{"compound": "C15 SrPd2", "method": "r2SCAN", "lattice constant a [Å]": 7.857, "density [g/cm³]": 8.229, "mean distance to the nearest neighbour [Å]": 2.938, "expt.": "a = 7.826 Å (powder), density 8.474 g/cm³ (Cu2Mg type (C15))"}
{"compound": "TaPtS3Se", "space_group": "P3m1", "method": "r2SCAN+rVV10", "lattice constant a [Å]": 3.489, "lattice constant c [Å]": 11.45, "density [g/cm³]": 7.580, "mean distance to the nearest neighbour [Å]": 2.449}
{"compound": "LaRu2SiAs", "space_group": "I4mm", "system": "at 6 GPa", "method": "r2SCAN", "lattice constant a [Å]": 4.181, "lattice constant c [Å]": 9.970, "density [g/cm³]": 8.460, "mean distance to the nearest neighbour [Å]": 2.542, "shortest distance from La to its first shell of neighbours [Å]": 3.220, "longest distance from La to its first shell of neighbours [Å]": 4.181}
{"compound": "CdRhNiIn", "space_group": "F-43m", "method": "r2SCAN", "lattice constant a [Å]": 6.308, "density [g/cm³]": 10.29, "mean distance to the nearest neighbour [Å]": 2.731}